Calculated properties

Calculations on Cs2AgYCl6 (Fm-3m) (+2% biaxial strain in the (001) plane, other dimensions held) with HSE06@PBE yield a calculated energy gap of 5.32 eV. With GGA-PBEsol, we obtain for CuPt-ordered InGaSb2 (R3m) (at 2 GPa) a calculated energy gap of 0.00 eV. In the lab, Ga0.5In0.5Sb (alloy, F-43m) at ambient pressure shows a band gap of 0.43 eV. Calculations on Ba2HgH6 (I4/mmm) with r²SCAN (remark: doubtful) yield a calculated energy gap of 0.57 eV. Calculations on ordered YGa0.5Al0.5N2 (P3m1, trigonal) (at 3 GPa) with r2SCAN+rVV10 yield a me* of 0.20 m₀. Calculations on In2Ga4P5As (Cm) (-2.4% uniaxial strain along [100]) with GGA-PBEsol yield a me* of 0.10 m₀. With GGA-PBE, we obtain for thortveitite-type magnesium pyroarsenate ([100] axis strained uniaxially by +1%) an a-axis lattice constant of 6.680 Å, a lattice constant b of 8.652 Å, a unit-cell parameter c of 4.837 Å, a theoretical density of 3.795 g/cm^3, a mean nearest-neighbour (NN) spacing of 1.776 Å and a minimum distance from As to its nearest neighbors of 1.704 Å. Experiment gives Mg2As2O7 (C2/m) a = 6.567, b = 8.524, c = 4.739 Å (X-ray diffraction, on the paper's own axes). Experiment gives unstrained Mg2As2O7 (thortveitite type, C2/m) a density of 3.982 g/cm³ (directly measured density). Calculations on Ge4N4OS (Cm, monoclinic) with vdW-DF-cx (remark: doubtful: it includes the strain energy of another functional's geometry) yield a formation enthalpy of -0.37 eV per atom. With GGA-PBE, we obtain for ReO3-type tungsten trioxide ([001] axis strained uniaxially by -1%) (remark: without LO-TO splitting) an ω_max(Γ) of 581 cm^-1. Calculations on ordered In0.5Ga0.5As (P3m1, trigonal) (fixed InGaP2 cell) with HSE yield a calculated minimum direct energy gap of 0.965 eV. In experiments on In0.5Ga0.5As (alloy, F-43m), the band gap is 0.72 eV (polycrystal, 300 K, direct, n = 5e16 to 2.5e18 cm-3, photoconductivity). With GGA-PBEsol, we obtain for LaNbO4 (P-4m2) (at 6 GPa) a calculated energy gap of 1.36 eV. In experiments on LaNbO4 (monoclinic fergusonite, C2/c) at ambient pressure, the band gap is 4.35 eV (powder, UV-vis diffuse reflectance). Calculations on AlCd2InO5 (P6_3/mmc, hexagonal) with GGA-PBEsol yield a formation enthalpy of -1.50 eV per atom. Calculations on SSeZr (R3m, rhombohedral) with r2SCAN+rVV10 yield a calculated minimum direct energy gap of 1.227 eV. Calculations on β-CrPO4 (Cmcm) (+3% biaxial strain in the (001) plane) with PBE0 (remark: not the ground state) yield a net magnetic moment μ of 0.50 μB/atom. Calculations on Co3GeHf3Si2 (P-6, hexagonal) (+6.75% shear deformation between [11-20] and [0001]) with GGA-PBEsol yield a net magnetic moment μ of 0.00 μB/atom. With HSE06@PBE, we obtain for NaTaN2 (R-3m) (+4.5% biaxial strain in the (0001) plane) a calculated minimum direct energy gap of 2.978 eV. Calculations on MnRu4 (R-3m, rhombohedral) (at 4.5 GPa) with GGA-PBE yield a density of states within about 0.2 eV of the Fermi energy of 1.198 states/eV per atom, a spin polarization around the Fermi energy of -3.27 % and a highest spin moment of any atom of 1.269 μ_B.